r²SCAN run on BaRh2B2 [I4/mmm] finished: formation energy from the elements = -0.6 eV per atom
r²SCAN+rVV10 run on Hg3Bi4Sb2 [P-1] finished: compression modulus = 26 GPa
r²SCAN+U run on Mg3Fe3O8 [R-3m] finished: ρλ product along the least favorable axis = 91.4 ×10⁻¹⁶ Ω m², spin polarization of the current = -100 %
r²SCAN shifted to the HSE06 gap run on Tl2Sr2NpO6 [C2/m] finished: real part of the refractive index at 589 nm with the electric field 33° off the a axis = 2.08, principal index of refraction at λ = 589 nm with vibration direction 50° from c = 2.11, n (E ∥ b, λ = 589 nm) = 2.15
r²SCAN+rVV10 run on Mg2SnI6 [C2/m] finished: hole density-of-states effective mass = 1.3 mₑ, Nv at 300 K = 3.8e+19 per cm³, energy spacing of the two uppermost valence bands = 0.98 eV
HSE06 run on cubic perovskite barium zirconium sulfide finished: theoretical band gap Eg = 1.2 eV [lab value: BaZrS3 (Pnma): band gap 1.78 eV (powder, diffuse reflectance)]
r²SCAN + SOC run on SrLaAsSe [R3m] finished: spin-orbit split-off energy = 0.28 eV, valence-band spin splitting = 0.00 meV, spin-orbit-induced spin splitting in the conduction band = 0.00 meV, SOC-induced spin-splitting parameter α (conduction band) = 0.15 eV Å
r²SCAN run on K5Tl3O [Cmcm] finished: mean atoms-in-molecules (AIM) basin volume for K = 25.8 Å3, mean atoms-in-molecules (AIM) basin volume for Tl = 49.7 Å3, mean atoms-in-molecules (AIM) basin volume for O = 24.8 Å3
r²SCAN run on V5Ru6Ge [P2/m] finished: mean atoms-in-molecules (AIM) basin volume for V = 9.3 Å3, mean atoms-in-molecules (AIM) basin volume for Ru = 17.0 Å3, mean atoms-in-molecules (AIM) basin volume for Ge = 12.5 Å3
r²SCAN run on TiTa6Nb2 [P-3m1] finished: elastic shear modulus = 49.9 GPa, Young's modulus E = 137 GPa, Poisson's ratio σ = 0.38, mass density = 13.6 g/cm^3, incompressibility K = 185 GPa, universal anisotropy factor AU = 0.09
r²SCAN run on Sr2AuAl6Si4 [R-3m] finished: D(EF) = 0.13 per eV per atom
r²SCAN+rVV10 run on YRhBi2 [I4/mmm] finished: plasma frequency = 4.20 eV, root-mean-square Fermi velocity = 5.47 ×10⁵ m/s, ρ0λ product = 17.7 ×10⁻¹⁶ Ω m², ωp,min = 3.29 eV, maximum plasma frequency = 4.59 eV, resistivity × MFP along the best axis = 15.1 ×10⁻¹⁶ Ω m²